First-principles data

monoclinic ZrCl4 in P2/c, no. 13
functional: PET-OMat-S+D3(BJ) (machine-learned potential)
volume: 27.7 Å³ per atom
experimental value: volume 27.82 Å³/atom (diffraction)

rhombohedral Mg in R-3m, no. 166, neutral point defect V(Mg) (site 1 of 2), pure-element reservoirs, 27-atom supercell
functional: EAM (force field)
formation energy: 0.93 eV

L10 PdPt in P4/mmm
functional: PBEsol
density of states within about 0.4 eV of the Fermi level: 1.518 states/eV per atom
energy of mixing from Pd and Pt in the Fm-3m structure: -32.79 meV/atom

orthorhombic In2Ga2P3As in Pmm2, no. 25
functional: PBE
density: 4.594 g/cm³
mean distance to the nearest neighbour: 2.465 Å
lattice constant a: 4.090 Å
lattice constant b: 8.158 Å
lattice constant c: 5.817 Å
mean distance from Ga to its 4 nearest neighbours: 2.441 Å

hexagonal TaW2C3 in P-6m2, no. 187, neutral point defect V(W), pure-element reservoirs, 24-atom supercell
functional: revTPSS
remark: doubtful: it includes the strain energy of another functional's geometry
formation energy: 6.52 eV

tetragonal Ti2NbN3 (001) surface in I4/mmm, no. 139, t_film = 19.2 Å
functional: r2SCAN
remark: doubtful
work function: 3.06 eV

orthorhombic BeNi3Al2 (010) surface in Cmmm, no. 65, t_film = 18.0 Å
functional: PW91
density of states within about 0.2 eV of the Fermi level: 0.484 states/eV per atom

Co in Fm-3m, (110) surface, 6.1 Å film
functional: PBEsol
density of states within about 0.2 eV of the Fermi level: 1.207 states/eV per atom
spin polarisation near the Fermi level: -74.23 %
largest spin moment on one atom: 1.804 μB

SrPbHfTiO6 in I-4
functional: PBE
remark: doubtful: the cell and its end members may not have kept one structure
energy of mixing from Sr2HfTiO6 and Pb2HfTiO6 in the I4/m structure: -0.837 meV/atom

orthorhombic SnGeSi2O8 in Cmmm, no. 65, neutral point defect Ge(Si), supercell size: 24 atoms
functional: PBE+D3(BJ)
calculated widest gap near the Fermi level: 2.212 eV
calculated gap between filled and empty levels: 2.212 eV

rhombohedral B2AsSb (11-20) surface in R3m, no. 160, t_film = 8.9 Å
functional: PET-OMAD-S (machine-learned potential)
surface energy: 1.29 J/m²

trigonal PbGeCSi (11-20) surface in P3m1, no. 156, t_film = 3.8 Å
functional: PBEsol
ionization potential: 4.76 eV

CaGaGe in P63/mmc
functional: PBEsol
density of states within about 0.4 eV of the Fermi level: 0.200 states/eV per atom

cotunnite-type SrH2 (001) surface in Pnma, no. 62, t_film = 14.4 Å
functional: SevenNet-l3i5 (machine-learned potential)
surface energy: 0.44 J/m²

RbLi4La in P6/mmm
functional: PBEsol
formation energy: 0.23 eV per atom

orthorhombic Sn3GeO8 in Pmmm, no. 47, point defect F(O) (site 3 of 4), on 1 of 16 sublattice sites
functional: PBEsol
calculated gap between filled and empty levels: 0.000 eV